Calculated properties

[DFT (PBEsol)] TaRh6In5 [Cmmm]: formation energy from the elements = -0.46 eV/atom
[r2SCAN meta-GGA] GaHfTe [No. 129]: formation energy from the elements = -0.63 eV/atom
[r2SCAN meta-GGA] cubic perovskite BaFeO3: formation energy from the elements = -2.20 eV/atom
[HSE06 hybrid DFT] chalcopyrite ZnSiSb2: formation energy from the elements = -0.04 eV/atom
[r2SCAN meta-GGA] CaAg9Au17 [No. 44]: formation energy from the elements = -0.11 eV/atom
[r2SCAN meta-GGA] BaZn2(AsO4)2 [R-3]: formation energy from the elements = -1.88 eV/atom
[r2SCAN meta-GGA] NaHoP4O12 [P21/c]: formation energy from the elements = -2.66 eV/atom
[r2SCAN+U] pyrochlore Nd2Ti2O7: formation energy from the elements = -3.58 eV/atom
[r2SCAN+rVV10] LiNO3 [No. 212]: formation energy from the elements = -1.01 eV/atom [lab value: LiNO3 (trigonal, R-3c): formation enthalpy -482.3 kJ/mol (298 K)]
[r2SCAN meta-GGA] W2CoB2 [No. 71]: formation energy from the elements = -0.42 eV/atom
[r2SCAN+rVV10] Pd8Au7In3 [Amm2]: formation energy from the elements = -0.36 eV/atom
[r2SCAN+rVV10] HfTi3O8 [Cm]: formation energy from the elements = -3.44 eV/atom
[r2SCAN meta-GGA] Cu19As2 [No. 147]: formation energy from the elements = 0.02 eV/atom
[r2SCAN meta-GGA] SrZrO3 [No. 167]: formation energy from the elements = -3.58 eV/atom [lab value: SrZrO3 (orthorhombic perovskite, Pnma): formation enthalpy -1768 kJ/mol (powder, 298.15 K, emf third-law analysis combined with binary oxide data)]
[r2SCAN meta-GGA] Au2Hf3Zr4N6 [R-3m]: formation energy from the elements = -1.60 eV/atom
[r2SCAN meta-GGA] Gd8OsTa7O32 [No. 5]: formation energy from the elements = -3.35 eV/atom